Computed values

formula; symmetry; case; theory; remark; result; experimental value
rhombohedral InAlPSb; R3m; -; GGA-PBE; without LO-TO splitting; highest optical phonon frequency at Γ 398 1/cm; -
monoclinic zirconium titanium oxide ZrTi₃O₈; P2/m; -; GFN1-xTB (tight binding); -; electron effective mass 1.59 m_e; -
tetragonal tin magnesium oxide SnMgO₂; P4mm; -; PBE+D3(BJ); -; "ρ 4.249 g/cm3; mean nearest-neighbour distance 2.057 angstrom; cell parameter a 3.864 angstrom; c lattice constant 4.581 angstrom; avg. NN distance at the Mg site (4 neighbors) 2.003 angstrom"; -
CaTaNb2O6; Amm2; -3% biaxial strain in the (100) plane; GGA-PBEsol; -; "cell parameter a 2.955 angstrom; lattice parameter b 11.34 angstrom; c lattice constant 7.103 angstrom; ρ 7.015 g/cm3; mean nearest-neighbour distance 2.001 angstrom; shortest Nb–neighbor distance in the first coordination shell 1.903 angstrom"; -
monoclinic gallium aluminum nitride Ga₃AlN₄; Pm; pressure: 10 GPa; GFN1-xTB (tight binding); -; atomic volume 11.8 A^3/atom; -
magnetite (Fe3O4); Fd-3m; +2.4% uniaxial strain along [111]; CHGNet 0.3.0 (machine-learned potential); not the ground state; atomic volume 11.2 A^3/atom; unstrained Fe3O4 (Fd-3m): volume 10.53 Å³/atom (10 K, diffraction)
wolframite-type scandium tantalate; P2/c; under biaxial strain of -1.5% in the (001) plane; GGA-PBEsol; -; atomic volume 11.3 A^3/atom; -
trigonal W₃PtS₂Se₆; P3m1; -; PBE+D3(BJ); -; "DOS near E_F (about ±0.4 eV) 0.232 states/eV per atom; Hill-averaged shear modulus G_H 37.23 GPa; modulus of elasticity (Hill average) 90.36 GPa; elastic stiffness coefficient c11 167.0 GPa; elastic stiffness coefficient c12 33.58 GPa; elastic stiffness coefficient c13 17.16 GPa"; -
PdNi2; I4/mmm; spins ferromagnetic; WC; -; "DOS near E_F (about ±0.4 eV) 1.523 states/eV per atom; spin polarization around the Fermi energy -61.88 %; highest spin magnetic moment among all atomic sites 0.745 μB"; -
monoclinic Sn₂Ge₂SSe₃; Pm; under biaxial strain of +1.5% in the (001) plane; rVV10; -; electron effective mass 0.32 m_e; -
L12 Pd₃Fe; -; -; GGA-PBE; -; "DOS near E_F (about ±0.2 eV) 0.901 states/eV per atom; mean Fermi velocity ⟨v_F⟩ 2.754 10⁵ m/s; spin polarization around the Fermi energy -52.37 %; highest spin magnetic moment among all atomic sites 3.297 μB"; ordered moment 2.7 μB (Cu3Au type, for Fe)
MnFe3Co4; Cm; -; RPBE; -; "DOS near E_F (about ±0.2 eV) 0.824 states/eV per atom; spin polarization around the Fermi energy -32.14 %; highest spin magnetic moment among all atomic sites 2.784 μB"; -
orthorhombic yttrium nickel carbide YNiC₂; Amm2; (001) biaxial strain, ε_∥ = -3%, ε_⊥ = 0; r²SCAN; -; "mean nearest-neighbour distance 1.801 angstrom; shortest Ni–neighbor distance in the first coordination shell 1.895 angstrom; longest Ni–X distance (X = first-shell neighbor) 1.954 angstrom"; -
InB3Al2N6; P3m1; -; SevenNet-0 (machine-learned potential); -; enthalpy of formation -0.61 eV/atom; -
Cu2InGaO4; P-3m1; +1.2% uniaxial strain along [1-100]; HSE06; -; calculated electronic band gap 1.86 eV; -
Cu3Se2; P-421m; -; r2SCAN+D3(BJ)-ATM; -; DOS near E_F (about ±0.2 eV) 0.842 states/eV per atom; -
hexagonal ZnS (zinc sulphide); P6₃mc; under uniaxial strain of +1.5% in the [0001] direction; GGA-PBEsol; -; atomic volume 19.4 A^3/atom; unstrained ZnS (16-layer polytype, P63mc): volume 19.78 Å³/atom (diffraction)
cubic BaZrO3; Pm-3m; started as Pm-3m; HSE06@PBE; -; calculated minimum vertical band gap 5.305 eV; smallest direct gap 4.86 eV (cubic perovskite, UV-visible transmittance)
monoclinic tungsten molybdenum nitride WMo₇N₈; P2/m; under uniaxial strain of +1% in the [100] direction; r²SCAN; -; DOS near E_F (about ±0.4 eV) 0.383 states/eV per atom; -
alpha-lithium aluminum oxide; R3̄m; -; rigid-ion Morse (force field); without LO-TO splitting; highest optical phonon frequency at Γ 849 1/cm; -
trigonal CuBiAsCl; P3m1; -; LDA; -; enthalpy of formation -0.25 eV/atom; -
PbSc2TiO6; R32; at 6 GPa; r2SCAN+rVV10; -; electron effective mass 1.91 m_e; -
Cu2HgHfS4; I-42m; -; GGA-PBE; without LO-TO splitting; highest optical phonon frequency at Γ 360 1/cm; -
hexagonal molybdenum niobium nitride MoNbN₂; P6̄m2; -; MACE-MPA-0 (machine-learned potential); -; lowest zone-centre optic mode frequency (negative when imaginary) 69.10 1/cm; -